Crystal  Space group  Case  Method  V/N [Å³/atom]  expt.
CoNiSi4  P4/mmm  no spin  r2SCAN meta-GGA  12.6  -
C38-type MnAlGe  -  -  r2SCAN meta-GGA  14.8  volume 15.15 Å³/atom (diffraction)
half-Heusler MgPdSb  F4̄3m  -  r²SCAN+rVV10  20.6  -
MgSb₂O₆  P3̄1m  -  r2SCAN meta-GGA  11.7  MgSb2O6 (P42/mnm): volume 10.97 Å³/atom (diffraction)